| Crystal | Symmetry | Case | measured | Functional | Calculated band gap [eV] |
|---|---|---|---|---|---|
| Al1 N2 Ru1 Ti4 | No. 187 | - | - | DFT-PBEsol | 0.0 |
| Au1 Ba1 In3 | No. 107 | (110) in-plane biaxial strain of +2%, no out-of-plane cell relaxation | - | DFT-HSE06 | 0.0 |
| C1 Hg1 N2 | No. 14 | - | - | rVV10 | 1.6 |
| B1 Ni2 | No. 140 | (001) in-plane biaxial strain of +2% | unstrained B1 Ni2 (I4/mcm): band gap 0 eV (metallic, no gap) | DFT-PBEsol | 0.0 |
| rock-salt SnSe | Fm-3m | -3% uniaxial strain along [111] | unstrained SnSe (orthorhombic, Pnma): band gap 0.9 eV | DFT-PBEsol | 0.0 |
| BaCaIr2N2 | P-4m2 | - | - | DFT (LDA) | 0.0 |
| In3 N2 | No. 166 | - | - | LDA (VWN) | 0.0 |
| Pd8SnGe | C2/m | - | - | DFT-HSE06 | 0.0 |
| Al2 Ga1 N3 | No. 36 | in the InAl2N3 lattice | Al2 Ga1 N3 (alloy, P63mc): band gap 4.87 eV (film, optical transmittance and reflectance) | DFT (LDA) | 2.9 |
| Ca2 Cd1 O3 | No. 71 | - | - | DFT (LDA) | 0.9 |
| zinc-blende BeO | - | (110) in-plane biaxial strain of +2%, no out-of-plane cell relaxation | unstrained BeO (P63mc): band gap 10.6 eV | DD-RSH-CAM | 10.7 |
| Al2 Ru1 | No. 70 | -0.75% axial strain in the [010] direction | unstrained Al2 Ru1 (Fddd): band gap 0.3 eV (polycrystal, 95% dense, Arrhenius fit of resistivity above 500 K) | DFT-HSE06 | 0.6 |
| Au2 Ga1 La1 Ti1 | No. 119 | - | - | r2SCAN+SOC | 0.0 |
| Al1 Bi1 Li1 O6 Sc1 | No. 146 | -3% axial strain in the [1-100] direction | - | DFT-HSE06 | 2.8 |
| Co1 Sn2 | No. 140 | +2.4% [100] uniaxial strain, lateral dimensions fixed | - | DFT-HSE06 | 0.0 |
| rhombohedral Ni3C | - | - | - | SG4 | 0.0 |